Computed values

According to PBEsol, HfO$_{7}$Sc$_{2}$Si (Cm) has a calculated smallest valence-to-conduction band gap at the same k-point of 4.672 eV. In the lab, AlN (P63mc) shows a band gap of 5.9 eV. At the HSE06 level, aluminum nitride shows a calculated smallest valence-to-conduction band gap at the same k-point of 5.394 eV. According to vdW-DF-C09, ClGa$_{2}$P (P$\bar{6}$m2) has a calculated smallest valence-to-conduction band gap at the same k-point of 0.824 eV. At the PBEsol level, Ge$_{2}$O$_{6}$ScTa (Fm$\bar{3}$m) (at 1.5 GPa) shows a calculated smallest valence-to-conduction band gap at the same k-point of 1.671 eV. According to HSE06@PBE, GeO$_{4}$Zr (P$\bar{4}$m2) has a calculated smallest valence-to-conduction band gap at the same k-point of 2.364 eV. At the mBJ level, Al$_{2}$Ga$_{3}$InN$_{6}$ (Cm) (+2% biaxial strain in the (001) plane) shows a calculated smallest valence-to-conduction band gap at the same k-point of 2.659 eV. In the lab, Mg0.5Zn0.5O (alloy, P63mc) shows a band gap of 4.5 eV (film). According to HSE06@PBE, ordered Mg$_{0.5}$Zn$_{0.5}$O (C2) has a calculated smallest valence-to-conduction band gap at the same k-point of 3.691 eV. At the PBEsol level, Cl$_{2}$Cs$_{2}$F$_{4}$Si (I4/mmm) (+1% biaxial strain in the (110) plane, other dimensions held) shows a calculated smallest valence-to-conduction band gap at the same k-point of 5.408 eV. At the GW (G₀W₀@PBEsol) level, HfTi3O8 (I-42m) shows a calculated smallest valence-to-conduction band gap at the same k-point of 4.180 eV. According to GW (G₀W₀@PBE), AlInN$_{3}$Sc (P3m1) has a calculated smallest valence-to-conduction band gap at the same k-point of 3.475 eV. According to PBE0@PBE, ordered Rb$_{0.4}$K$_{0.6}$Cl (C2/m) (-2% biaxial strain in the (001) plane) has a calculated smallest valence-to-conduction band gap at the same k-point of 7.468 eV. At the r2SCAN+rVV10 level, O$_{6}$Sr$_{2}$TiZr (P4mm) shows a calculated smallest valence-to-conduction band gap at the same k-point of 2.717 eV. At the HSE06@PBE level, ordered Ge$_{0.25}$Si$_{0.75}$O$_{2}$ (Immm) (+0.75% biaxial strain in the (001) plane) shows a calculated smallest valence-to-conduction band gap at the same k-point of 5.702 eV. Measurements on CdTe (P63mc) find a band gap of 1.47 eV (film, UV-Vis absorption). At the r²SCAN level, wurtzite CdTe (P63mc) (started as wurtzite) shows a calculated smallest valence-to-conduction band gap at the same k-point of 1.202 eV. At the PBEsol level, rhombohedral CsGeBr3 (R3m) shows a calculated smallest valence-to-conduction band gap at the same k-point of 0.415 eV. At the HSE06@PBE level, SnTe2O6 (Pa-3) shows a calculated smallest valence-to-conduction band gap at the same k-point of 5.325 eV. At the PBEsol level, GaO$_{3}$Sc (R3c) (at 5 GPa) shows a calculated smallest valence-to-conduction band gap at the same k-point of 4.037 eV. At the PBEsol level, F$_{2}$H$_{2}$MgZn (Cmmm) shows a calculated smallest valence-to-conduction band gap at the same k-point of 0.850 eV. According to HSE06, AlGa$_{2}$InSb$_{4}$ (R3m) has a calculated smallest valence-to-conduction band gap at the same k-point of 0.584 eV. According to PBE0, tetragonal PbTiO3 (P4mm) (+2% biaxial strain in the (001) plane) has a calculated smallest valence-to-conduction band gap at the same k-point of 3.863 eV. According to HSE06, ordered Mg$_{0.5}$Cd$_{0.5}$S (P3m1) has a calculated smallest valence-to-conduction band gap at the same k-point of 3.223 eV. Experiment gives GeS0.5Se0.5 (alloy, Pnma) at ambient pressure a smallest direct gap of 1.38 eV (polarised absorption and photoreflectance). According to GLLB-SC, ordered GeS$_{0.5}$Se$_{0.5}$ (Pmn2$_{1}$) (at 3 GPa) has a calculated smallest valence-to-conduction band gap at the same k-point of 1.678 eV. When CdS (sphalerite, F-43m) at ambient pressure is measured, the band gap is 2.42 eV (298 K). According to PBE, zinc-blende cadmium sulfide (at 2 GPa) has a calculated smallest valence-to-conduction band gap at the same k-point of 1.043 eV. At the LDA level, ordered Sc$_{0.5}$In$_{0.5}$N (C2/m) (-2.25% biaxial strain in the (001) plane, other dimensions held) shows a calculated smallest valence-to-conduction band gap at the same k-point of 1.477 eV.